First-principles data

* Hg3SnF6 (C2/m): HSE06 calculated least direct gap 3.18 eV
* ZrCl4 (P2/c, monoclinic): HSE06 calculated least direct gap 4.93 eV
* KCu5S3 (P2/m, monoclinic): HSE06 calculated least direct gap 1.13 eV
* Li2FeO3 (R3, rhombohedral): r²SCAN+U calculated least direct gap 1.08 eV
* Tb3AuO6 (P-1): HSE06 (remark: 4f levels left out) calculated least direct gap 3.69 eV
* Ge2Te3 (Fdd2): HSE06 calculated least direct gap 1.75 eV
* Bi2TaO5F (Cm, monoclinic): HSE06 calculated least direct gap 4.36 eV, density 9.23 g/cm³, energy above competing phases 18 meV/atom
* K2PtS2 (Immm, orthorhombic): PBE calculated least direct gap 1.79 eV
* CsRbNa2O2 (P4mm, tetragonal): HSE06 calculated least direct gap 3.63 eV
* RbSc(SeO3)2 (P63mc, hexagonal): PBE calculated least direct gap 4.20 eV; vs expt.: optical gap 4.9 eV (298 K, UV-vis diffuse reflectance)
* Li2ThF6 (I4/m, tetragonal): HSE06 calculated least direct gap 9.54 eV, density 4.46 g/cm³, energy above competing phases 78 meV/atom
* Cs2Au2Sn (I-42d, tetragonal): HSE06 calculated least direct gap 0.92 eV